r2SCAN+rVV10 run on SnGeSbTe (R3̄m), (0001)-oriented surface finished: workfunction = 4.9 eV
r2SCAN+D4 run on Sb₂AsS₂ (C2/m) finished: average volume per atom = 25 Å^3/atom; vs experimental value: volume 24.04 Å³/atom (diffraction)